Comparing methods with experiment: volume

### wurtzite MgTe
| source | value | notes |
|---|---|---|
| PBEsol | 33.41 Å³/atom | calculated |
| PBE | 34.47 Å³/atom | calculated |
| PBE0 | 33.79 Å³/atom | calculated |
| r2SCAN | 33.78 Å³/atom | calculated |
| HSE06 | 33.69 Å³/atom | calculated |
| lab | 32.42 Å³/atom | diffraction |
| lab | 33.00 Å³/atom | diffraction |

### C3H2N6O2 (P212121)
| source | value | notes |
|---|---|---|
| r2SCAN+rVV10 | 10.76 Å³/atom | calculated |
| lab | 11.27 Å³/atom | 100 K, diffraction |

### Na3Ca2BiO6 (Fddd)
| source | value | notes |
|---|---|---|
| HSE06 | 13.44 Å³/atom | calculated |
| r2SCAN+rVV10 | 13.17 Å³/atom | calculated |
| r2SCAN | 13.34 Å³/atom | calculated |
| MACE-MPA-0 (machine-learned potential) | 13.95 Å³/atom | calculated |
| PBEsol | 13.37 Å³/atom | calculated |
| lab | 13.41 Å³/atom | 294 K, diffraction |

### monoclinic LaBO3
| source | value | notes |
|---|---|---|
| r2SCAN | 12.86 Å³/atom | calculated |
| PBEsol | 12.57 Å³/atom | calculated |
| HSE06 | 12.86 Å³/atom | calculated |
| PBE | 13.13 Å³/atom | calculated |
| PET-OMAD-S (machine-learned potential) | 13.23 Å³/atom | calculated |
| lab | 12.86 Å³/atom | diffraction |

### β-NaGaO2
| source | value | notes |
|---|---|---|
| the RPA on the volume (on PBEsol's orbitals) | 13.18 Å³/atom | calculated |
| r2SCAN | 13.1 Å³/atom | calculated |
| PBEsol | 13.2 Å³/atom | calculated |
| PBE | 13.69 Å³/atom | calculated |
| HSE06 | 13.23 Å³/atom | calculated |
| lab | 13.12 Å³/atom | diffraction |

### Sm3InS6 (Pnnm)
| source | value | notes |
|---|---|---|
| r2SCAN | 22.36 Å³/atom | calculated |
| lab | 21.95 Å³/atom | diffraction |

### C6H20FeN14O8 (P-1)
| source | value | notes |
|---|---|---|
| r2SCAN+rVV10 | 9.06 Å³/atom | calculated |
| lab | 9.62 Å³/atom | 120 K, diffraction |

### UTeO5 (Pbcm)
| source | value | notes |
|---|---|---|
| r2SCAN+rVV10 | 13.9 Å³/atom | calculated |
| lab | 15.30 Å³/atom | diffraction |